Within DFT-PBEsol, TiCuAl2 in Imm2 (+3% uniaxial strain along [010]) is found to have a volume of 14.9 Å³/atom.
O9Pb3SnTi2 in #99 was studied in DFT-PBEsol, where its volume equals 12.9 Å³/atom.
Within DFT-PBEsol, NaVO2 in R-3m (remark: not the ground state) is found to have a volume of 10.2 Å³/atom.
AlB5N5P in #156 was studied in PET-OMAD-S+D3(BJ) (machine-learned potential), where its volume equals 9.2 Å³/atom.
Within MACE-MPA-0 (machine-learned potential), N2O3Zr3 in #36 (biaxial ε_∥ = +0.75%, (001) plane) is found to have a volume of 14.9 Å³/atom.
Al3N7Sc3Y in #160 (biaxial ε_∥ = +2.4%, (0001) plane) was studied in PET-MAD-S 1.6 (machine-learned potential), where its volume equals 10.9 Å³/atom.
CNZr2 in #12 (biaxial ε_∥ = +1.2%, (001) plane) was studied in PET-MAD-S 1.6 (machine-learned potential), where its volume equals 12.8 Å³/atom.
Within DFT-r2SCAN, TaNb2AsO10 in Pm (at 4 GPa) is found to have a volume of 13.0 Å³/atom.
AlCo3SiY in #187 was studied in MACE-MPA-0 (machine-learned potential), where its volume equals 14.1 Å³/atom.
Within MACE-MPA-0+D3(BJ) (machine-learned potential), layered perovskite Ag2La2O10Ti3 is found to have a volume of 12.5 Å³/atom. As measured, it has a volume of 12.43 Å³/atom (diffraction).
AuLi3Se2 in Cmme was studied in DFT-PBEsol, where its volume equals 24.7 Å³/atom.
Within PBE+U, BaCo2F8 in #139 is found to have a volume of 25.3 Å³/atom.
Ga3S2Se in #12 (biaxial ε_∥ = +0.8%, (010) plane) was studied in PET-MAD-S 1.6+D3(BJ) (machine-learned potential), where its volume equals 22.7 Å³/atom.
Within DFT-r2SCAN, AlGaO6Sc2 in #146 is found to have a volume of 10.2 Å³/atom.
Within DFT-PBEsol, HTT lanthanum copper oxide is found to have a volume of 13.3 Å³/atom. When La2CuO4 (Cmce) is measured, the volume is 13.58 Å³/atom (diffraction).
lithium gallium sulfide (LiGaS2) in #4 (uniaxially strained by +3.6% along [100]) was studied in PET-OMAD-S (machine-learned potential), where its volume equals 20.2 Å³/atom. When unstrained LiGaS2 (Pna21) is measured, the volume is 20.01 Å³/atom (diffraction).
Within DFT-PBE, MgZnSe2 in P3m1 (P3m1 order with 38% unlike pairs) is found to have a volume of 25.2 Å³/atom.
Ir3O8Ti in #10 (uniaxially strained by +1% along [001]) was studied in vdW-DF2, where its volume equals 11.6 Å³/atom.
Pt5Ta3W2 in #123 (biaxial ε_∥ = -0.75%, (001) plane) was studied in EAM (force field) (remark: doubtful: it relaxed to a cell whose proportions differ from the given one's by over 8%), where its volume equals 16.5 Å³/atom.
CaNSbZn2 in #47 was studied in SevenNet-0 (machine-learned potential), where its volume equals 18.5 Å³/atom.
Within CHGNet 0.3.0 (machine-learned potential), Bi2In2Ni3 in #12 is found to have a volume of 19.8 Å³/atom.
tetragonal BaTiO3 in P4mm (+0.75% biaxial strain in the (100) plane) was studied in PET-MAD-S 1.6 (machine-learned potential), where its volume equals 13.1 Å³/atom. Measurements on unstrained BaTiO3 (P4mm) find a volume of 12.81 Å³/atom (298 K, diffraction).
AsPTe3 in #12 was studied in r²SCAN+rVV10, where its volume equals 28.2 Å³/atom.
MoSTe in #216 was studied in DFT-PBE, where its volume equals 23.2 Å³/atom.